Calculated properties

orthorhombic Cs4Ca2Cl4IBr3 (space group Amm2, orthorhombic), +1% uniaxial strain along [010] / MGGAC / calculated electronic band gap: 5.91 eV
tetragonal ErPSe4 (space group I41/amd, tetragonal) / MACE-MPA-0 (machine-learned potential) (remark: doubtful: it relaxed to a cell whose proportions differ from the given one's by over 8%) / modulus of rigidity (Hill average): 10.72 GPa / Hill Young's modulus E_H: 28.51 GPa / C11: 37.95 GPa / C12: 10.80 GPa / C13: 26.25 GPa / C33: 82.51 GPa
tetragonal Pd3FePt4 (space group P4/mmm, tetragonal), on the lattice of Mn3FePt4 / HISS / net magnetic moment μ: 0.87 μB/atom
ZrO2 (space group Pca21), +1.5% biaxial strain in the (010) plane / DFT-HSE06 / calculated minimum vertical band gap: 5.654 eV / harmonic average of the effective mass of holes over crystal directions: 2.087 m₀ / energy difference ΔE with respect to the unstrained lattice: 5.459 meV atom⁻¹ / average in-plane normal stress (+ tensile, − compressive): 5.302 GPa [experimental value: unstrained ZrO2 (monoclinic, P21/c): smallest direct gap = 5.3 eV (electron energy loss spectroscopy)]